formula & space group & measured & theory & computed least direct gap [eV] \\
\hline
KInS$_2$ & #15 & - & r2SCAN & 2.65 \\
α-Cd$_3$As$_2$ & #142 & optical gap = 0.2 eV (5 K, infrared reflectivity) & PBE0 & 0.53 \\
hexagonal Ce$_2$O$_3$ & - & band gap = 2.4 eV & PBE0 & 3.71 \\
perovskite KTaO$_3$ & - & smallest direct gap = 4.15 eV (295 K, spectroscopic ellipsometry) & HSE06 & 4.24 \\